Simulation summary

- In2SbAs in P-4m2: DFT-LDA volume 30 Å³ per atom
- AgMgAuSn in #216: r²SCAN volume 19 Å³ per atom
- TiTaN2 in #123, biaxially strained by +3% in the (001) plane: PET-OMat-S (machine-learned potential) volume 11 Å³ per atom
- Fe5Co3 in #12, biaxially strained by -2.4% in the (001) plane: GGA-PBEsol volume 11 Å³ per atom
- InGaPSb in Pmm2, -1.6% biaxial strain in the (001) plane: GGA-PBE volume 28 Å³ per atom
- YNi2B2C (yttrium nickel borocarbide) in #139, biaxially strained by +2% in the (001) plane: GGA-PBE volume 11 Å³ per atom
- AlCu in #2: GGA-PBE volume 14 Å³ per atom [experiment: AlCu (C2/m): volume = 14.03 Å³/atom (diffraction)]
- InAl3P2As2 in Pmm2, +1.5% biaxial strain in the (010) plane: GFN1-xTB (tight binding) volume 23 Å³ per atom